PBEsol gives SnGaLiSe$_4$ in Ama2, no. 40 a volume of 26 Å³ per atom.

PBEsol predicts that ordered W$_{0.5}$Mo$_{0.5}$IrCo$_2$ in Amm2, no. 38 ((001) plane strained biaxially by +1%) has a volume of 12 Å³ per atom.

vdW-DF2 predicts that InSiTe3 in P-31m (-0.5% biaxial strain in the (0001) plane) has a volume of 36 Å³ per atom.

rVV10 predicts that C$_{10}$H$_{10}$O$_4$S$_2$ in P$\bar{1}$, no. 2 has a volume of 10 Å³ per atom. Experiment gives it a volume of 10.29 Å³/atom (296 K, diffraction).

optB88-vdW gives anatase titanium dioxide in I4$_1$/amd, no. 141 a volume of 12 Å³ per atom. When TiO2 (I41/amd) is measured, the volume is 11.37 Å³/atom (298 K, diffraction).

AM05 predicts that MnZrGe in P$\bar{6}$2m, no. 189 (parallel spins) has a volume of 16 Å³ per atom.

PBEsol predicts that GaNiZr$_4$ in P4/mcc, no. 124 (at 3 GPa) has a volume of 18 Å³ per atom.

HSE06 predicts that MgPt$_2$Zr in P4$_2$/mmc, no. 131 has a volume of 17 Å³ per atom.

PBEsol gives Cd7Se6Te in C2/m a volume of 23 Å³ per atom.

SevenNet-0 (machine-learned potential) gives TiInTe$_2$ in P4/mmm, no. 123 a volume of 28 Å³ per atom.

HSE06 gives CoCaS$_2$O$_8$ in C2/m, no. 12 ([100] axis strained uniaxially by -0.5%) a volume of 12 Å³ per atom.

r²SCAN predicts that MgGeAs2 in I-42d has a volume of 25 Å³ per atom.

GFN1-xTB (tight binding) predicts that ordered Ga$_{0.2}$Al$_{0.8}$As in I$\bar{4}$m2, no. 119 has a volume of 22 Å³ per atom.

r²SCAN gives Li2MgY3S6 in C2/m a volume of 20 Å³ per atom.

N12-SX predicts that Cs2NaAsF6 in Fm-3m has a volume of 18 Å³ per atom.

SevenNet-l3i5 (machine-learned potential) predicts that L21 SnCuNi$_2$ ([001] axis strained uniaxially by -0.75%) has a volume of 13 Å³ per atom. Experimentally, unstrained SnCuNi2 (Fm-3m) has a volume of 13.05 Å³/atom (diffraction).

MACE-MPA-0 (machine-learned potential) gives OsLiCs$_2$C$_6$N$_6$ in Fm$\bar{3}$m, no. 225 a volume of 20 Å³ per atom.

PBEsol predicts that Cu$_5$Ru$_3$Nb$_8$ in P4mm, no. 99 has a volume of 15 Å³ per atom.

CHGNet 0.3.0 (machine-learned potential) predicts that Co4CuAl5 in R-3m (+1% biaxial strain in the (0001) plane) has a volume of 12 Å³ per atom.

rSCAN predicts that Cs2NaScCl6 double perovskite in Fm-3m has a volume of 29 Å³ per atom.

r2SCAN+D3(BJ) predicts that C$_{18}$H$_{10}$S$_4$ in P$\bar{1}$, no. 2 has a volume of 12 Å³ per atom.

PBEsol gives BiNiZr$_2$P in P6$_3$/mmc, no. 194 a volume of 19 Å³ per atom.

r²SCAN predicts that Pd2Ge in P4/nmm has a volume of 16 Å³ per atom.

SevenNet-l3i5+D3(BJ) (machine-learned potential) predicts that SnGeO4 in I-4m2 has a volume of 12 Å³ per atom.